First-principles data

Q: What does DFT (r2SCAN) give for Al₃In₃Sb₂As₄ (P3m1)?
A: The V/N is 27.8 Å³/atom.

As measured, InVO4 (Cmcm) has a volume of 13.53 Å³/atom (diffraction).
Task: estimate the DFT (PBEsol) result for InVO₄ (indium vanadate) (Pnc2).
Answer: V/N 11.3 Å³/atom

Q: What does DFT (PBEsol) give for AgHg2InSe3S (Cm)?
A: The V/N is 27.1 Å³/atom.

Task: estimate the PET-OMAD-S (machine-learned potential) result for Ta2InC (R3m).
Answer: V/N 15.2 Å³/atom

Task: estimate the DFT (r2SCAN) result for SrYAgS3 (Cmcm).
Answer: V/N 23.1 Å³/atom

Q: What does DFT (PBEsol) give for Ga₃BN₂P₂ (P4̄m2)?
A: The V/N is 13.3 Å³/atom.

Q: What does PET-OMAD-S+D3(BJ) (machine-learned potential) give for Pb2MgI6 (P-31m)?
A: The V/N is 36.1 Å³/atom.

Task: estimate the rVV10 result for InGaTe2 (P3m1) (+1.2% biaxial strain in the (0001) plane).
Answer: V/N 34.8 Å³/atom